Simulation summary

- FeRhF₆ (#148): PET-OMat-S (machine-learned potential) (remark: without LO-TO splitting) highest zone-center phonon 579 cm-1
- Cd₂AsI (#122): CAM-B3LYP (remark: without LO-TO splitting) highest zone-center phonon 252 cm-1
- NaCaLuH₆ (#174), under an applied pressure of 10 GPa: PBEsol (remark: without LO-TO splitting) highest zone-center phonon 1376 cm-1
- HfTiIn (#129): PBEsol (remark: without LO-TO splitting) highest zone-center phonon 204 cm-1
- MgCd₂S₃ (#156): CAM-B3LYP (remark: without LO-TO splitting) highest zone-center phonon 383 cm-1
- WMo2S2Se4 (Cm), +1.2% uniaxial strain along [010]: GFN1-xTB (tight binding) (remark: without LO-TO splitting) highest zone-center phonon 377 cm-1
- GaSnSe₃ (#162), biaxial ε∥ = +0.75%, (0001) plane: rVV10 (remark: without LO-TO splitting) highest zone-center phonon 212 cm-1
- GeF₄ (#217), under an applied pressure of 6 GPa: r2SCAN+D3(BJ) (remark: without LO-TO splitting) highest zone-center phonon 770 cm-1
- CdMg2Cu2 (I4/mmm): PBEsol (remark: without LO-TO splitting) highest zone-center phonon 350 cm-1
- Ba2OsInO6 (Fm-3m): HSE06 (remark: not the ground state; without LO-TO splitting) highest zone-center phonon 815 cm-1
- WRu₂Ni (#123), [001] axis strained uniaxially by +2%: PBEsol (remark: without LO-TO splitting) highest zone-center phonon 232 cm-1
- Sc₄S₃O₄ (#38): r²SCAN (remark: without LO-TO splitting) highest zone-center phonon 601 cm-1
- LaAuGa₆ (#123), under an applied pressure of 15 GPa: HSE06 (remark: without LO-TO splitting) highest zone-center phonon 311 cm-1
- TlScF₆ (#148), under an applied pressure of 10 GPa: HISS (remark: without LO-TO splitting) highest zone-center phonon 626 cm-1
- Mn₃Si (#223): PBEsol (remark: without LO-TO splitting) highest zone-center phonon 404 cm-1
- MgO (#87): r²SCAN (remark: without LO-TO splitting) highest zone-center phonon 682 cm-1 [experiment: MgO (rocksalt, Fm-3m): highest zone-centre phonon = 396 cm⁻¹ (single crystal, 300 K, infrared spectroscopic ellipsometry)]